First-principles data

| Compound | Symmetry | System | experiment | Functional | Remark | Result |
|---|---|---|---|---|---|---|
| AuAg2 | P-3m1 | (10-11) surface plane, 4.8 Å film | - | DFT (PBE) | - | work function φ 4.87 eV |
| fcc strontium | - | substitutional Ca dopant, 1 in 27 | - | DFT (PBE) | doubtful | substitutional energy 0.05 eV |
| KZnBi | P4/nmm | (100) surface plane, 11.8 Å film | - | DFT (PBEsol) | - | work function φ 3.11 eV |
| Cu3Ni | - | (111)-oriented slab, about 8 Å thick, with Pt for the outermost Cu | - | DFT (PBE) | - | work function φ 5.51 eV |
| Al2SnSiO7 | Cm | - | - | r2SCAN meta-GGA | - | V/N 11.1 Å³/atom |
| Tl3VSe4 | I-43m | I incorporated on the Se sublattice, 1 in 16 | - | DFT-LDA | - | net spin magnetization integrated over the cell 1 Bohr magnetons; maximum local spin moment 0.993 Bohr magnetons |
| lithium zinc antimonide | P6_3mc | (11-20) surface plane, 4.3 Å film | - | HSE06@PBE | - | calculated band gap 1.39 eV |
| 4H-gallium monoselenide | - | 2D form, 2 layers | GaSe (P63mc): band gap 3.5 eV (film, 1 layer, 77 K, scanning tunnelling spectroscopy) | HSE06@PBE | - | calculated direct band gap 2.274 eV |